r²SCAN gives Mo3Al2Nb3 [#71] an atomic volume of 16.4 Å3/atom.
MACE-MPA-0 (machine-learned potential) predicts that Mn3Si [#225] has an atomic volume of 10.9 Å3/atom. In the lab, it shows a volume of 11.67 Å³/atom (diffraction).